## Sr2GeO4 (P2_1/m)
HSE06 results
calculated minimum direct band gap: 5.396 eV

## VZnGa2 (P4/mmm)
PBEsol results
mean density of states in a window of roughly ±0.2 eV centred on EF: 0.810 states/eV per atom
Fermi velocity averaged over the Fermi surface: 2.783 10⁵ m/s
spin polarisation in the vicinity of the Fermi level: 45.68 %
isotropic shear modulus μ (Hill approximation): 56.24 GPa
Young's modulus (Voigt–Reuss–Hill average): 146.7 GPa
elastic modulus C11: 168.9 GPa

## AlB2-type VB2 (P6/mmm)
PBEsol+DMFT results
calculated band gap: 0.00 eV
experiment: band gap 0 eV (a metal, no gap)

## TaPt (Cmcm)
rMS-RPBEl results
volume: 16.4 Å³ per atom

## CaZn4O5 (C2/m)
rigid-ion Morse (force field) results
volume: 10.1 Å³ per atom

## Pt6CdAg3 (Pm), under biaxial strain of +2.25% in the (010) plane, other dimensions fixed
PET-OMAD-S (machine-learned potential) results
remark: without LO-TO splitting
ω_max(Γ): 194 cm-1

## Hf3Ga (Pm-3n)
HSE06 results
calculated band gap: 0.00 eV

## Sc2GaAl2N5 (I-4m2)
PBEsol results
direction-averaged hole mass mh (harmonic mean): 1.294 m0
isotropic shear modulus μ (Hill approximation): 61.71 GPa
Young's modulus (Voigt–Reuss–Hill average): 165.3 GPa
elastic modulus C11: 307.4 GPa
elastic modulus C12: 63.98 GPa

## Cd4S3Se (I4/mmm)
r2SCAN+SOC results
calculated minimum direct band gap: 1.241 eV

## SiSe2 (P-3m1), constrained to the SiS2 lattice
vdW-DF-cx results
calculated band gap: 0.00 eV
experiment: unstrained SiSe2 (phase not stated): band gap 2.4 eV

## RbAlSi (P-6m2), constrained to the CsAlSi lattice
GAM results
frequency of the lowest Γ-point optical mode (negative values denote imaginary frequencies): 59.73 cm-1

## LiTaO3 (Pm-3m)
HSE06 results
calculated band gap: 3.83 eV
experiment: LiTaO3 (R3c): band gap 4.7 eV

## V3Ni (Pm-3n)
PET-OMat-S (machine-learned potential) results
ΔHf: -0.16 eV/atom

## Ta3W2Cu (P4/mmm)
SevenNet-l3i5 (machine-learned potential) results
ΔHf: -0.07 eV/atom

## La2RuPd (P4/mmm)
LDA results
ΔHf: -0.41 eV/atom

## Zn7Se2S4Te (Cm)
Stillinger-Weber (force field) results
polycrystalline transverse sound velocity: 2.733 km/s
Debye characteristic temperature from elastic data: 324.8 K

## In3Al3P5As (P3m1)
BEEF-vdW results
calculated band gap: 1.00 eV

## HfSn4S3Se7 (P3m1)
r2SCAN+D3(BJ) results
volume: 25.1 Å³ per atom

## Ta2Zr2GeSi (P4mm)
r2SCAN results
frequency of the lowest Γ-point optical mode (negative values denote imaginary frequencies): 46.14 cm-1

## Nb8NiRu3 (C2/m)
HSE06 results
ΔHf: -0.20 eV/atom

## LiHfRhPb (F-43m)
DD-r2SCANH results
calculated minimum direct band gap: 1.953 eV

## W2RuPt (I4/mmm)
r2SCAN results
in-plane ρ0 × λ (⊥ c): 8.602 10⁻¹⁶ Ω m²
ρ0 × λ (∥ c): 11.51 10⁻¹⁶ Ω m²

## Mg2Si2PSb2As (C2)
LDA results
effective mass of electrons: 0.17 m0

## Ta2Ni3Ir (R-3m)
PBEsol results
volume: 13.3 Å³ per atom

## Pt3Cd2Cu (P-3m1), constrained to the Pt3Ag2Cu lattice
HSEsol results
calculated band gap: 0.00 eV

## CoIn4 (Pm-3m)
HSE06 results
remark: doubtful: it includes the strain energy of another functional's geometry
ΔHf: 0.14 eV/atom

## Hg2AuCu (P4/mmm)
PBEsol results
volume: 17.5 Å³ per atom

## Ba2SrMg2As4 (C2/m)
r2SCAN results
ΔHf: -1.21 eV/atom

## ScCu4In (F-43m)
LDA results
calculated band gap: 0.00 eV

## AgCuGa2Te3S (Cm), under biaxial strain of +3% in the (001) plane, other dimensions fixed
r2SCAN results
average nearest-neighbor distance ⟨dNN⟩: 2.487 Å
shortest Cu nearest-neighbour distance: 2.313 Å
longest Cu–neighbour distance in the first coordination sphere: 2.313 Å

## Pd2P4SO11 (P2)
WC results
remark: doubtful: it includes the strain energy of another functional's geometry
E_mix (ref. PdP2O6 and PdP2S6, both Pmna): 47.13 meV atom⁻¹

## Rb2AgInI4 (P2/m)
SCAN results
calculated band gap: 2.59 eV